DFT results

Compound  Space group  Case  observed  Functional  Remark  Result
BePRb  P63/mmc, #194  -  -  PBEsol+D3  -  Hill-averaged shear modulus GH 33.93 GPa; VRH Young's modulus 81.57 GPa; elastic tensor component C11 126.1 GPa; elastic tensor component C12 30.50 GPa; elastic tensor component C13 6.36 GPa
AlGaNb2O8  Cm, #8  +1% [001] uniaxial strain, lateral dimensions fixed  -  PBEsol  doubtful  effective mass of electrons 1.42 m₀
KNa2O4P  I-42m, #121  -  -  r²SCAN  doubtful  direction-averaged hole mass mh (harmonic mean) 4.465 m₀
MgMoN2  P63/mmc  +3% biaxial strain in the (0001) plane  -  GW (G0W0 from PBEsol)  -  calculated Eg (direct) 1.946 eV
Pd9Ta2V  P4/mmm, #123  -  -  SevenNet-l3i5 (machine-learned potential)  -  wavenumber of the lowest-lying optical phonon at the Brillouin zone centre (negative if imaginary) 42.65 cm⁻¹
Hf2S3Te3Zr  P3m1, #156  -  -  SG4  doubtful: it includes the strain energy of another functional's geometry  ΔEf -1.2 eV per atom
Ba2ZnUO6  Fm-3m  -  -  HSE06+BSE  doubtful  ground-state direct-exciton binding energy 1.171 eV
Li7O6Ta  R3, #146  sheared by +3% between the [11-20] and [1-100] axes  -  DD-r2SCANH  -  calculated bandgap energy 7.6 eV
NbPt3  Pm-3m, #221  -  -  PBEsol+D3(BJ)  -  calculated bandgap energy 0.0 eV
Ba2MnS6U  Fm-3m, #225  -  -  AM05  -  net spin moment 0.5 μB per atom
Ba2CuIrO6  Fm-3m, #225  -  -  MS0  -  ΔEf -1.6 eV per atom
MgMnNZn2  P4/mmm, #123  cell parameters taken from MgMnNi2N  -  PBEsol  -  average distance from each atom to its closest neighbor 2.039 Å; Zn-site bond length averaged over the 2 nearest neighbours 1.922 Å
CdPb4Te5  C2/m, #12  cell parameters taken from Pb4ZnTe5  -  HSE06  -  average distance from each atom to its closest neighbor 3.101 Å; Cd-site bond length averaged over the 6 nearest neighbours 3.078 Å
MgZnSe2  R3m  -  -  r2SCAN+D4  -  direction-averaged hole mass mh (harmonic mean) 0.416 m₀
IrRh2Sc  P4/mmm, #123  -  -  PBEsol+SOC  -  D(E) averaged from about 0.2 eV below to about 0.2 eV above EF 0.980 states/eV per atom
AsCs2PSr2  P4mm, #99  -  -  PET-OMAD-S (machine-learned potential)  -  elastic tensor component C44 3.99 GPa; VRH Poisson's ratio 0.311; speed of sound (longitudinal, polycrystalline) 2.780 km/s; shear sound speed (polycrystalline) 1.457 km/s; θD^el 143.6 K
CoGa3Mn2  P4/mmm, #123  -  -  r²SCAN  -  ΔEf -0.2 eV per atom
gold (Au)  -  (111) in-plane biaxial strain of +0.75%  -  r²SCAN  -  D(E) averaged from about 0.2 eV below to about 0.2 eV above EF 0.271 states/eV per atom; ⟨vF⟩ 14.25 10⁵ m/s; average of the two in-plane principal stresses (tension taken as positive) 0.303 GPa
F5Na  I41/amd, #141  pressurized to 20 GPa  -  r²SCAN  -  strong-absorption edge at α = 10 × 10⁴ cm⁻¹ 1.185 eV; optical reflectance for 589 nm light 88.25 %; refractive index n (λ = 589 nm) 0.456; extinction coefficient k at 589 nm 3.659; refractive index n (λ = 193 nm) 0.491; extinction coefficient k at 193 nm 0.197
MgNSc3  Cmmm, #65  -  -  MACE-MPA-0 (machine-learned potential)  without LO-TO splitting  highest-frequency Γ mode without LO–TO splitting 401 cm⁻¹
ClCuH2O  Pmma, #51  -  -  r²SCAN  -  volume per atom 11 Å^3/atom
Ga2Li2Se3Te  C2, #5  -  -  HSE06  -  calculated bandgap energy 2.9 eV
cadmium disulfate (CdS2O7)  P-1, #2  -  -  SevenNet-l3i5 (machine-learned potential)  -  volume per atom 16 Å^3/atom
Sc5Ag4Al  P4/mmm  -  -  r²SCAN  -  incompressibility 87 GPa
Fe5Tl  P4/mmm, #123  -  -  HSE06  -  calculated bandgap energy 0.0 eV
Li5SbO5  C2/m  -  -  PBEsol+D3(BJ)  doubtful: it includes the strain energy of another functional's geometry  ΔEf -2.0 eV per atom
cubic SrTiO3  Pm-3m  -  -  LDA  doubtful  ΔE relative to P4mm -0.02 meV/atom
FePd2Se2  Ibam, #72  -2.4% uniaxial deformation along [010]  -  r²SCAN  -  D(E) averaged from about 0.2 eV below to about 0.2 eV above EF 0.571 states/eV per atom; spin polarization near the Fermi level 2.54 %; maximum local spin moment 2.790 μ_B
cubic antiperovskite Ba3OSn  -  (001) in-plane biaxial strain of +3%  unstrained Ba3OSn (Pm-3m): volume 32.34 Å³/atom (diffraction)  r2SCAN+SOC  -  volume per atom 34 Å^3/atom
LiNbO6W  P-421m, #113  -  volume 11.29 Å³/atom (diffraction)  PET-OMAD-S (machine-learned potential)  -  volume per atom 11 Å^3/atom
BiP2Sc3  P63/mmc, #194  -  -  PBEsol  -  D(E) averaged from about 0.4 eV below to about 0.4 eV above EF 0.403 states/eV per atom
CdCsMg3P3  Pmm2, #25  cell parameters taken from CsMg3CdAs3  -  r2SCAN+D3(BJ)  -  calculated Eg (direct) 1.746 eV